PET-OMAD-S (machine-learned potential) gives PbNbO3 (space group Pm-3m, No. 221) ((001)-plane biaxial strain: -1.2%) an average volume per atom of 13.0 Å³/atom.
PBE+U gives Eu2NdCo3Ga (space group Cmcm, No. 63) an average volume per atom of 21.7 Å³/atom.
DFT-LDA predicts that zirconium diselenide (ZrSe2) (space group P-3m1, No. 164) has an average volume per atom of 23.3 Å³/atom.
In the lab, Fe4N (P-43m) shows a volume of 10.89 Å³/atom (diffraction). DFT (PBE) gives Fe4N (space group Pm-3m) (remark: doubtful) an average volume per atom of 11.0 Å³/atom.
MACE-MPA-0 (machine-learned potential) predicts that Fe3Co (space group R-3m, No. 166) has an average volume per atom of 11.8 Å³/atom.
DFT (PBEsol) gives KInPI (space group R3m, No. 160) an average volume per atom of 30.0 Å³/atom.
DFT (PBEsol) predicts that titanium monosilicide (TiSi) (space group Cmmm, No. 65) has an average volume per atom of 14.1 Å³/atom.
DFT (PBEsol) predicts that Nb3Zn (space group Pmm2, No. 25) has an average volume per atom of 16.8 Å³/atom.
DFT (PBEsol) gives TiWO5 (space group I4mm) an average volume per atom of 17.4 Å³/atom.
In the lab, TaIr3 (Pm-3m) shows a volume of 14.67 Å³/atom (diffraction). revPBE gives Cu3Au-type TaIr3 an average volume per atom of 15.2 Å³/atom.
rSCAN predicts that rock-salt strontium telluride (space group Fm-3m, No. 225) (+2.4% uniaxial deformation along [001]) has an average volume per atom of 38.4 Å³/atom.
PET-OMat-S (machine-learned potential) gives Mg7V (space group I4/mmm, No. 139) (remark: doubtful) an average volume per atom of 21.6 Å³/atom.
PET-OMat-S+D3(BJ) (machine-learned potential) predicts that ordered In0.5Ga1.5O3 (space group Cm, No. 8) has an average volume per atom of 11.7 Å³/atom.
DFT-LDA predicts that PbSnBi2 (space group R3m, No. 160) (at p = 6 GPa) has an average volume per atom of 28.0 Å³/atom.
DFT (PBE) gives Zr2CN (space group P3m1) an average volume per atom of 12.6 Å³/atom.
rVV10 gives ordered W0.5Mo0.5Se1.75Te0.25 (space group Cm, No. 8) ((100)-plane biaxial strain: +1.5%) an average volume per atom of 22.5 Å³/atom.